With r²SCAN+rVV10, we obtain for the (11-20) face of indium gallium zinc oxide (InGaZnO4) (R3m, no. 160) (5.0 Å thick film) a calculated band gap Eg of 1.54 eV. In the lab, bulk InGaZnO4 (R-3m) shows a band gap of 3.27 eV (powder, optical gap).